## Mg2Pd3In3 (P63/mcm)
r²SCAN, from the optical spectrum results
free-carrier plasma energy: 4.69 eV

## tetragonal In2CdGeN4 (I-42m)
r²SCAN results
density: 6.82 g/cc
E_hull (compound itself excluded from the hull): 12 meV atom⁻¹
cohesive energy per atom: 3.69 eV per atom

## hexagonal PbK6Se4 (P6_3mc)
r²SCAN+rVV10 results
ε(0): 7.9

## triclinic Al4SiO8(10-1) slab (P-1)
r²SCAN+rVV10 results
surface energy per unit area: 1.77 J m⁻²

## paratellurite (TeO2)
HSE results
ε_inf: 4.54
lowest optical phonon frequency ω_opt(Γ): 56 cm⁻¹
highest zone-centre phonon wavenumber with the longitudinal-optical (LO) correction: 833 cm⁻¹
lab value: electronic permittivity 5.38 (alpha, tetragonal paratellurite, single crystal, along c, 300 K, FT-IR reflectance)

## hexagonal ZnZr6Sb2 (P-62m)
r²SCAN results
bulk modulus: 116 GPa

## monoclinic Ta5TiC5 (C2/m)
r²SCAN results
cell volume per atom: 11.7 Å³ per atom

## cubic Tl12As (Im-3)
Eliashberg theory (on r²SCAN's linear response, with PBEsol's spin-orbit correction) results
r2SCAN superconducting coherence length in the clean limit, including any spin-orbit correction: 17 nm
r2SCAN λ⟨ω²⟩ with spin-orbit correction where applied: 46 meV²
ω_log: 2.84 meV

## Ba3Sc2F12 (P4/mbm), gap: HSE06, wavelength: 589, thickness: 500
r²SCAN results
computed Kane energy at the minimum direct band gap: 0.00 eV

## monoclinic InCa4Ge4 (C2/c)
Meep, on r²SCAN results
polarization extinction ratio (PER) of the wire grid at 193 nm: 12.5 dB
WGP transmission T (λ = 193 nm): 26 %

## D019 GaFe3
r²SCAN results
magnetic moment per atom: 1.84 Bohr magnetons per atom

## tetragonal ZrCeSb (I4/mmm)
r²SCAN results
magnetic moment per atom: 0.00 Bohr magnetons per atom

## tetragonal AlMg2AgSe4 (I-42m)
Boltzmann equation in r²SCAN results
average lattice thermal conductivity at 300 K from the Boltzmann transport equation with r2SCAN: 2.72 W/(m·K)
minimum principal component of κph(300 K) from the BTE at the r²SCAN level: 2.67 W/(m·K)
lattice thermal conductivity anisotropy ratio κ_max/κ_min at 300 K (BTE, r2SCAN): 1.03
mean phonon Γ/ω at 300 K (r2SCAN BTE): 1.98 %
off-diagonal fraction κOD/κL at 300 K (BTE, r2SCAN): 3.71 %

## rhombohedral SnP2S6 (R3)
vdW-DF-cx results
cell volume per atom: 22.2 Å³ per atom

## orthorhombic V2Cr2MgS8 (Imm2)
r²SCAN results
E_form: -1.11 eV per atom

## Zr2TaTe6 (C2/m)
r²SCAN results
width of the energy window where the principal components of Re ε differ in sign: 0.20 eV
chroma: 12
CIE L*: 59
a*: 12
yellowness (b*): 3
smallest principal value of ħω_p: 0.95 eV